Simulation summary

TiAl2 (space group Cmmm, no. 65), at 4.5 GPa by DFT (r2SCAN) => cell parameter a 3.868 Å, lattice constant b 11.94 Å, c-axis lattice parameter 3.941 Å, density 3.717 g/cm3, average nearest-neighbor distance 2.692 Å, shortest center-to-vertex distance in the Ti coordination polyhedron 2.690 Å [measured: TiAl2 (Cmmm): a = 3.959, b = 12.094, c = 4.032 Å (diffraction, on the paper's own axes); TiAl2 (I41/amd) at ambient pressure: density = 3.512 g/cm³ (X-ray density)]
BaCoO2 (space group Cmme, no. 67), -1.5% biaxial strain parallel to (010) by DFT (PBEsol) => cell parameter a 5.349 Å, lattice constant b 5.500 Å, c-axis lattice parameter 7.543 Å, density 6.831 g/cm3, average nearest-neighbor distance 2.125 Å, shortest center-to-vertex distance in the Ba coordination polyhedron 2.579 Å
Ta2V4FeIr (space group Pm, no. 6), ε_[010] = +0.5%, uniaxial by DFT (r2SCAN) => cell parameter a 4.843 Å, lattice constant b 4.829 Å, c-axis lattice parameter 4.868 Å, density 11.87 g/cm3, average nearest-neighbor distance 2.463 Å, shortest center-to-vertex distance in the Ir coordination polyhedron 2.680 Å
MgHgZn3Se5 (space group Imm2, no. 44) by hybrid DFT (HSE06) => cell parameter a 4.119 Å, lattice constant b 4.118 Å, c-axis lattice parameter 29.39 Å, density 5.436 g/cm3, average nearest-neighbor distance 2.505 Å
Zr4MoGa3 (space group I4/mcm, no. 140), at 16 GPa by DFT (r2SCAN) => cell parameter a 10.34 Å, c-axis lattice parameter 5.074 Å, density 8.204 g/cm3, average nearest-neighbor distance 2.669 Å, shortest center-to-vertex distance in the Ga coordination polyhedron 2.537 Å, distance from gallium to the furthest atom in its first coordination sphere 2.931 Å
Cs2KTiF6 (space group Fm-3m, no. 225), -0.75% biaxial strain parallel to (111) by DFT (r2SCAN) => cell parameter a 9.080 Å, density 4.143 g/cm3, average nearest-neighbor distance 2.284 Å, shortest center-to-vertex distance in the Ti coordination polyhedron 1.983 Å, distance from titanium to the furthest atom in its first coordination sphere 1.983 Å, ε_zz (z normal to the (111) plane) 1.006 % [measured: unstrained Cs2KTiF6 (cubic elpasolite, Fm-3m): a = 9.12 Å]
WS3 (space group Pm-3m, no. 221), ε_[111] = +0.5%, uniaxial by DFT (r2SCAN) (remark: doubtful: the k-mesh, or the interpolation on it, may be too coarse) => cell parameter a 4.668 Å, density 4.571 g/cm3, average nearest-neighbor distance 2.334 Å, shortest center-to-vertex distance in the S coordination polyhedron 2.334 Å, distance from sulfur to the furthest atom in its first coordination sphere 2.334 Å, average transverse strain -0.184 %
CrV2CN2 (space group Fmmm, no. 69) by DFT (PBEsol) => cell parameter a 4.065 Å, lattice constant b 4.068 Å, c-axis lattice parameter 12.35 Å, density 6.309 g/cm3, average nearest-neighbor distance 1.977 Å, shortest center-to-vertex distance in the V coordination polyhedron 1.919 Å
InAl2P3 (space group C2/m, no. 12), at 1 GPa by DFT (r2SCAN) => cell parameter a 13.48 Å, lattice constant b 3.923 Å, c-axis lattice parameter 11.28 Å, density 3.259 g/cm3, average nearest-neighbor distance 2.316 Å, shortest center-to-vertex distance in the In coordination polyhedron 2.548 Å
Rh8Cu (space group I4/mmm), at 12 GPa by DFT (r2SCAN) => cell parameter a 7.927 Å, c-axis lattice parameter 3.743 Å, density 12.52 g/cm3, average nearest-neighbor distance 2.637 Å, shortest center-to-vertex distance in the Rh coordination polyhedron 2.636 Å, distance from rhodium to the furthest atom in its first coordination sphere 2.651 Å
Na2UF6 (space group P321) by DFT (PBEsol) => cell parameter a 5.992 Å, c-axis lattice parameter 3.675 Å, density 5.784 g/cm3, average nearest-neighbor distance 2.273 Å [measured: a = 5.95, c = 3.74 Å (β2), density = 5.74 g/cm³ (β2, hexagonal, X-ray diffraction)]
LuFe4Zn8 (space group Fmm2, no. 42) by DFT (PBE) => cell parameter a 5.053 Å, lattice constant b 12.23 Å, c-axis lattice parameter 12.28 Å
Cs2NiF5 (space group P4/mmm) by DFT (r2SCAN) => cell parameter a 6.381 Å, c-axis lattice parameter 4.096 Å, density 4.177 g/cm3, average nearest-neighbor distance 2.159 Å
La3Y2ScO9 (space group P3m1, no. 156) by hybrid DFT (HSE06) => cell parameter a 3.759 Å, c-axis lattice parameter 17.74 Å, density 5.993 g/cm3, average nearest-neighbor distance 2.294 Å
B6As5Sb (space group Cm), -1% biaxial strain in the (001) plane by hybrid DFT (HSE06) => cell parameter a 17.64 Å, lattice constant b 3.394 Å, c-axis lattice parameter 5.959 Å, density 5.528 g/cm3, average nearest-neighbor distance 2.061 Å, shortest center-to-vertex distance in the As coordination polyhedron 2.017 Å
Ta6FeP2 (space group P-62m, no. 189) by DFT (r2SCAN) => cell parameter a 6.896 Å, c-axis lattice parameter 3.409 Å, density 14.24 g/cm3, average nearest-neighbor distance 2.560 Å, shortest center-to-vertex distance in the Fe coordination polyhedron 2.436 Å, distance from iron to the furthest atom in its first coordination sphere 2.436 Å